[AM05] anatase-type ZrO2 (space group I41/amd): theoretical bandgap = 3.85 eV; vs experiment: ZrO2 (phase not stated): band gap = 5.6 eV (nominal reported gap)
[HSE03] CsLiCoF₄ (space group P4/mmm): theoretical bandgap = 0.00 eV
[HSE06 hybrid DFT] B₂NP (space group P3m1): theoretical bandgap = 1.00 eV
[DFT (PBE)] Co3O4 (space group Fd-3m), at 4.5 GPa: theoretical bandgap = 0.33 eV
[HSE06@PBE] BaNCOCl (space group P2₁/m): theoretical bandgap = 6.75 eV
[GW (G0W0 from PBE)] fluorite CdF2 (space group Fm-3m): theoretical bandgap = 5.57 eV; vs experiment: band gap = 7.8 eV (an indirect gap, at an unstated temperature)
[HSE06 hybrid DFT] B1 PbS: theoretical bandgap = 0.75 eV; vs experiment: band gap = 0.41 eV (cubic, 298 K)
[DFT (PBEsol)] Mo2N (space group I41/amd), +1.5% uniaxial strain along [100]: theoretical bandgap = 0.00 eV; vs experiment: unstrained Mo2N (phase not stated): band gap = 0 eV (a metal, no gap)
[DFT-LDA] Ga₃Al₃N₂P₄ (space group Cm), under biaxial strain of +1.6% in the (010) plane: theoretical bandgap = 0.00 eV
[HSE06@PBE] SrZn₂As₂ (space group P3̄m1): theoretical bandgap = 0.90 eV
[HSE06@PBE] Zn₂PBr, 2D form: theoretical bandgap = 1.25 eV
[HSE06@PBE] β-SnF2 (space group P212121), +2% uniaxial strain along [100]: theoretical bandgap = 4.22 eV
[PBE0] GeSiO₄ (space group Cmmm), +3% strain along [100], no Poisson relaxation: theoretical bandgap = 5.37 eV
[PBE+D3(BJ)] LiH (space group Fm3̄m): theoretical bandgap = 3.08 eV
[PBE0] Ba₂TiSnO₆ (space group P4mm): theoretical bandgap = 4.83 eV
[DFT-LDA] SnMoSe₄ (space group P2/m): theoretical bandgap = 0.00 eV
[DFT (PBE)] Ti₈C₅ (space group R3̄m), at 12 GPa: theoretical bandgap = 0.00 eV
[GW (G0W0 from PBEsol)] SnSiO₄ (space group Cmmm): theoretical bandgap = 3.72 eV
[DFT (PBE)] cubic CsPbCl3 (space group Pm-3m), at 2 GPa: theoretical bandgap = 1.89 eV
[DFT (PBE)] Y3Sc4AlN8 (space group Pm): theoretical bandgap = 0.28 eV
[PBEsol0] Li₂TaNbO₆ (space group R3̄), under biaxial strain of +2.4% in the (0001) plane: theoretical bandgap = 4.90 eV
[DFT (PBEsol)] orthorhombic tridymite (SiO2) (space group C2221), +1.6% uniaxial strain along [100], other dimensions held: theoretical bandgap = 5.48 eV; vs experiment: unstrained SiO2 (amorphous, fused silica): band gap = 9.0 eV (298 K)
[DFT (PBEsol)] Ca₄PdO₆ (space group R3̄c): theoretical bandgap = 1.82 eV
[HSEsol] AgCuO (space group Cmme): theoretical bandgap = 1.46 eV